Simulation summary

| formula | space group | case | experiment | functional | remark | result |
|---|---|---|---|---|---|---|
| tin carbide (SnC) | #194 | - | - | r2SCAN+rVV10 | - | calculated band gap 0.19 eV |
| scandium indium gallium oxide ScIn2GaO6 | #146 | ε_biax = +1% in the (0001) plane | - | WC | - | calculated band gap 1.98 eV |
| Zr2CN | #74 | - | - | DFT-LDA | doubtful: it includes the strain energy of another functional's geometry | formation energy -1.59 eV per atom |
| beta-tin silicon | - | - | Si (Fd-3m): shear modulus = 66.2 GPa; Si (cubic, Fd-3m): Poisson's ratio = 0.28; Si (phase not stated): Young's modulus = 160 GPa (membrane material) | GFN1-xTB (tight binding) | - | density of states within about 0.2 eV of the Fermi level 0.533 states/eV per atom; mean Fermi velocity 8.090 10⁵ m/s; shear modulus (Hill average) 67.12 GPa; Young's modulus (Hill average) 169.7 GPa; energy relative to the C2/m structure 312.3 meV/atom; Poisson's ratio (Hill average) 0.264 |
| indium gallium aluminum nitride InGaAlN3 | #156 | - | - | GGA-PBE | - | electron effective mass 0.14 electron masses |
| Ga3NPAs | #156 | - | - | revTPSS | - | density of states within about 0.2 eV of the Fermi level 0.086 states/eV per atom |
| Hf2Zr3O10 | R-3m | +3% biaxial strain in the (0001) plane | - | TPSS | - | electron effective mass 0.91 electron masses |
| Ti2NBr | #25 | ε_biax = -0.75% in the (001) plane | - | GGA-PBE | - | longest distance from Br to its first shell of neighbours 3.432 Å; strain normal to the (001) plane 0.455 % |
| CuGeSe2 | #99 | - | - | optB86b-vdW | - | density of states within about 0.2 eV of the Fermi level 0.347 states/eV per atom; mean Fermi velocity 6.182 10⁵ m/s |
| PdNi3 intermetallic | #47 | - | - | GGA-PBEsol | - | volume 11.6 Å³ per atom |
| indium aluminum gallium nitride In2AlGaN4 | #6 | - | - | GGA-PBE | - | volume 13.5 Å³ per atom |
| MoCo9 intermetallic | #187 | ε_biax = -1.6% in the (0001) plane | - | SevenNet-0 (machine-learned potential) | - | energy relative to the unstrained cell 7.418 meV/atom; mean in-plane stress, positive in tension -6.213 GPa |
| tantalum tungsten carbide TaWC2 | #156 | uniaxial [1-100] strain of -3.6% | - | r²SCAN | doubtful | energy relative to the unstrained cell 5.739 meV/atom |
| ordered Mo0.75W0.25S2 | #44 | uniaxial [100] strain of +1% | - | PBE+D3(BJ) | - | longest distance from W to its first shell of neighbours 2.410 Å; mean transverse strain -0.179 % |
| Cs2Rb2Cl3Br | P4mm | -0.8% biaxial strain in the (100) plane | - | GGA-PBE | - | lattice constant c 8.262 Å; density 3.634 g/cm³; mean distance to the nearest neighbour 3.538 Å; shortest distance from Cl to its first shell of neighbours 3.499 Å; longest distance from Cl to its first shell of neighbours 4.297 Å; strain normal to the (100) plane 0.680 % |
| tungsten molybdenum rhenium sulfide W2MoReS8 | #156 | - | - | optB88-vdW | - | density of states within about 0.4 eV of the Fermi level 0.250 states/eV per atom |
| Pb2Ge5C | P3m1 | - | - | GGA-PBE | doubtful: it includes the strain energy of another functional's geometry | formation energy 0.64 eV per atom |
| AuAg | P4/mmm | - | - | EAM (force field) | without LO-TO splitting | highest zone-center phonon 157 cm⁻¹ |
| Mg2SnSiP4 | #5 | - | - | GGA-PBE | - | mean distance from the P site to its first shell of neighbours 2.357 Å |
| MgCr4S6 | R-3 | - | - | PET-OMat-S (machine-learned potential) | - | volume 16.7 Å³ per atom |
| YGa2AlN4 | P-42m | - | - | PET-OMat-S (machine-learned potential) | - | bulk modulus 147 GPa |
| In3AsSb2 | I-4m2 | - | - | r²SCAN | - | density 5.573 g/cm³; mean distance to the nearest neighbour 2.756 Å; lattice constant a 4.538 Å; lattice constant c 19.18 Å; mean distance from the In site to its 4 nearest neighbours 2.777 Å |
| Sr2CaTi2O7 | I4mm | - | - | PBEsol0 | - | calculated band gap 3.99 eV |
| mercuric sulfate (HgSO4) | #216 | at 4 GPa | HgSO4 (Pmn21) at ambient pressure: band gap = 4.13 eV (298 K, UV-Vis-NIR transmittance) | GGA-PBEsol | - | calculated band gap 1.96 eV |